InS in I4/mcm by HSE06 → calculated band gap 0.6 eV; vs experimental value: InS (orthorhombic, Pnnm): band gap 2.11 eV (single crystal, 10 K, optical absorption)
tetragonal ZnMnCrO4 in P43 by r2SCAN → E(lowest non-FM order) − E(FM) -30 meV per magnetic atom
orthorhombic Gd2NF3 in Pmc21 by r2SCAN → theoretical density 7.85 g/cm^3, formation energy with respect to competing phases 94 meV atom⁻¹, E_coh 6.03 eV per atom
Ni3Mn2TiO8 in Cm by r2SCAN+U → E_f -1.9 eV per atom
cubic LaRhGe in P213 by r2SCAN → E_f -1.0 eV per atom
cubic perovskite barium zirconium sulfide by HSE06 → calculated band gap 1.2 eV; vs experimental value: BaZrS3 (Pnma): band gap 1.88 eV (powder, diffuse reflectance)
tetragonal CeBi2O4Se in P4/mmm by r2SCAN+rVV10 → E_f -2.1 eV per atom
HP-bismuth oxide by r2SCAN → E_f -1.2 eV per atom; vs experimental value: Bi2O3 (P21/c): formation enthalpy -570.7 kJ/mol (298 K)
monoclinic Cs2P4O11 in C2 by r2SCAN → E_f -2.3 eV per atom
tetragonal Fe2(AsO4)Cl in I41/a by r2SCAN+U → theoretical density 4.12 g/cm^3, formation energy with respect to competing phases 95 meV atom⁻¹
Sr2MoO5 in Cmcm, no spin by PBE → calculated lowest direct bandgap 2.73 eV
monoclinic hafnium trisulfide in P21/m by r2SCAN+D4 → net spin moment 0.0 μB per atom
hexagonal Sc3Ti2Ga3 in P63/mcm by PBE → maximum magnetic moment on an individual atom 0.41 Bohr magnetons, μ_0M 0.00 T, absolute DOS spin polarization at E_F 0.0 %, E(lowest non-FM order) − E(FM) -5 meV per magnetic atom
orthorhombic LiVSiO4 in Imma by r2SCAN+U → E_f -2.7 eV per atom
HgFe2NbO6 in Immm by r2SCAN+U → E_f -1.9 eV per atom
cristobalite-type boron arsenate in I-4 by HSE06 → atomic volume 12 Å3/atom; vs experimental value: volume 11.26 Å³/atom (diffraction)
triclinic La3Co2Ta2O12 in P1 by PBE → net spin moment 0.0 μB per atom
orthorhombic sodium trichloride in Cmcm by HSE06 → calculated lowest direct bandgap 3.92 eV
orthorhombic cesium hydride in Cmcm by G0W0@r2SCAN, before the exciton → calculated G0W0 band gap without excitonic effects 4.66 eV
tetragonal BaHfN2 in P4/nmm by r2SCAN → r2SCAN-calculated ε_inf 6.50
hexagonal DyIr2B in P6222 by PBE → theoretical density 14.60 g/cm^3, formation energy with respect to competing phases 82 meV atom⁻¹, density of states at the Fermi level 0.55 per eV per atom
hexagonal KLi2Bi in P63/mmc by r2SCAN+rVV10 → net spin moment 0.0 μB per atom
tetragonal sodium gallate in I-42d by HSE06 → E_f -1.9 eV per atom
monoclinic Bi2CdS4 in C2/m, gap: own, wavelength: 589, thickness: 500 by r2SCAN+rVV10 → calculated absorption onset offset E_onset − E_g 0.35 eV, calculated Kane energy at the minimum direct band gap 0.69 eV, refractive index at a wavelength of 589 nm 4.18, refractive-index anisotropy at 589 nm 0.380
tetragonal PaCl4F in I4/m by r2SCAN+rVV10 → atomic volume 28 Å3/atom
trigonal V2OCl2 in P-3m1 by r2SCAN+rVV10 → atomic volume 16 Å3/atom
MgBeO2 in Pna21 by r2SCAN → theoretical density 3.00 g/cm^3, formation energy with respect to competing phases 103 meV atom⁻¹, E_coh 5.67 eV per atom
hexagonal LiCeSn in P63mc by r2SCAN → atomic volume 26 Å3/atom; vs experimental value: LiCeSn (F-43m): volume 26.97 Å³/atom (diffraction)
rhombohedral TlAcTe2 in R-3m by HSEsol → calculated lowest direct bandgap 2.17 eV, theoretical density 7.30 g/cm^3
Cs2MgGeS4 in C2 by PBE → net spin moment 0.0 μB per atom
La2SeS2 in Pnma, gap: G0W0, wavelength: 589, thickness: 500 by G0W0@r2SCAN → calculated G0W0 band gap to which the spectrum is shifted 1.85 eV
monoclinic ReTcBr8 in P2 by r2SCAN+rVV10 → E_f -0.5 eV per atom